TaNb3Au2 (Amm2) | vdW-DF-cx | near-Fermi-level density of states (DOS, window half-width ≈ 0.2 eV): 0.641 states/eV per atom
AuBi3Co (P21/m) | DFT-PBEsol | near-Fermi-level density of states (DOS, window half-width ≈ 0.2 eV): 0.577 states/eV per atom | isotropic shear modulus μ (Hill approximation): 20.65 GPa | Young's modulus E in the Hill approximation: 55.81 GPa | Poisson's ratio from the Hill-averaged bulk and shear moduli: 0.351 | longitudinal sound velocity v_l (polycrystalline): 2.706 km s⁻¹ | speed of sound (shear waves, polycrystal): 1.296 km s⁻¹
L12 Fe3Ga (Pm-3m) | PBEsol+SOC | theoretical bandgap: 0.0 eV
ordered In0.25Al0.75As0.25Sb0.75 (R3m), on the lattice of GaAl3AsSb3 | DFT-HSE06 | theoretical minimum vertical band gap: 0.487 eV
N2RbTa (R-3m) | DFT (LDA) (remark: doubtful: it includes the strain energy of another functional's geometry) | ΔH_f: -1.0 eV per atom
F6HfRbTl (P312) | DFT-r2SCAN (remark: doubtful: two programs disagree under PBEsol) | c: 5.167 Å
HfN2NbZr (R3m) | DFT-PBEsol | elastic constant C33: 414.6 GPa | elastic constant C44: 132.5 GPa | Drude plasma energy ħω_p averaged over directions: 4.795 eV | ħω_p,ab: 3.910 eV | c-axis unscreened plasma energy: 6.195 eV | directionally averaged resistivity–mean free path product: 13.03 10⁻¹⁶ Ω m²
Ga2LaMn2 (I4/mmm) | r2SCAN+rVV10 (remark: not the ground state) | average volume per atom: 20 Å³/atom
ordered Hg0.5Zn0.5S0.5Se0.5 (P3m1), +3% biaxial strain in the (0001) plane, other dimensions held | Stillinger-Weber (force field) | strain-induced change in total energy: 20.34 meV per atom | avg. in-plane stress (+ = tension): 4.410 GPa
ordered Al0.5In0.5F2 (C2/c) | DD-RSH-CAM | theoretical bandgap: 4.1 eV
CuScTe2 (P-421m) | MACE-MPA-0 (machine-learned potential) (remark: without LO-TO splitting) | top zone-centre optical mode: 194 cm^-1
AlCaSi (I41md) | vdW-DF-cx | theoretical bandgap: 0.0 eV; vs experiment: AlCaSi (P-6m2): band gap = 0 eV (a metal, no gap)
CuLuSi (P63mc) | PET-MAD-S 1.6 (machine-learned potential) (remark: doubtful; without LO-TO splitting) | top zone-centre optical mode: 323 cm^-1
Ta2Nb7 (C2/m), +1% biaxial strain in the (100) plane | DFT-PBEsol | lowest zone-center optical phonon frequency (negative if imaginary): 72.06 cm^-1
AlGa2Zr (I-4m2) | DFT-HSE06 (remark: without LO-TO splitting) | top zone-centre optical mode: 279 cm^-1
BaCa4Cd (P4/mmm), +1.5% biaxial strain in the (001) plane | DFT-r2SCAN | near-Fermi-level density of states (DOS, window half-width ≈ 0.2 eV): 0.999 states/eV per atom | strain-induced change in total energy: 1.395 meV per atom | avg. in-plane stress (+ = tension): 0.361 GPa